First-principles data

Compound, Functional, N(E) within ~0.2 eV of E_F [states/eV per atom], Average Fermi velocity [10⁵ m/s], "Drude ħω_p (rms average over x, y and z) [eV]", Directionally averaged resistivity–mean free path product [10⁻¹⁶ Ω m²], measured
face-centered cubic elemental lithium, WC, 0.490, 8.081, 6.696, 9.368, Li (Im-3m): plasma energy 6.4 eV (Drude fit to optical data)